DFT (LDA) run on ZnO in P63/mmc finished: computed direct band gap = 0.749 eV [experiment: ZnO (P63mc): band gap 3.2 eV (bulk)]
HSE06@PBE run on InYB2N4 in Cm, under an applied pressure of 10 GPa finished: computed direct band gap = 2.061 eV
PW91 run on NaHZnSiO4 in P212121, +2.25% biaxial (100) strain at constant perpendicular cell length finished: computed direct band gap = 3.511 eV
GW (G0W0 from PBE) run on CuAu-ordered AlGaAs2 finished: computed direct band gap = 1.351 eV
GW (G0W0 from PBE) run on potassium nitrite in Imm2 finished: computed direct band gap = 6.987 eV
PBEsol+D3(BJ) run on Zn3CdO4 in Cm finished: computed direct band gap = 0.263 eV [experiment: Zn3CdO4 (alloy, P63mc): band gap 2.46 eV (film, near-band-edge luminescence)]
HSE06@PBE run on aluminium nitride, freestanding sheet finished: computed direct band gap = 4.875 eV
HSEsol run on TaScY2O7 in Cmmm, cell parameters taken from La2ScTaO7 finished: computed direct band gap = 4.520 eV
DFT-HSE06 run on cubic SrTiO3 in Pm-3m, +2% biaxial strain in the (111) plane, other dimensions held finished: computed direct band gap = 3.346 eV [experiment: unstrained SrTiO3 (Pm-3m): smallest direct gap 3.74 eV (photoelectrolysis quantum efficiency)]
HSE06@PBE run on Bi2Pb2Se5 in P-3m1 finished: computed direct band gap = 0.787 eV
DFT (LDA) run on YLa3O6 in Pm, biaxial ε_∥ = -1%, (001) plane finished: computed direct band gap = 3.849 eV
PBE0 run on ScInN2 in P3m1, ε = +2% along [1-100], all other strain components zero finished: computed direct band gap = 3.054 eV